Computed values

formula, space group, theory, remark, result, experimental value
Zn2MoO7Se, P21, HSE06+D3, D3 may have made this false, computed least direct gap 5.43 eV, -
CaIrO3, Cmcm, HSE06+D3, -, volume 11.0 Å³/atom, "volume = 11.31 Å³/atom (205 K, diffraction)"
chalcopyrite CuGaS2, I-42d, "revPBE+D3, under hydrostatic pressure", -, bulk modulus 87 GPa, bulk modulus = 97 GPa (chalcopyrite)
tetragonal caesium superoxide, -, revPBE, -, spin moment of O 0.32 μB, -